Calculated properties

Ag2Se in P63/mmc / PBE / volume: 82.9 Å³/atom; vs experiment: Ag2Se (P212121): volume 19.80 Å³/atom (diffraction)
WBiBaCsO$_6$ in F-43m, No. 216 / r2SCAN / volume: 15.8 Å³/atom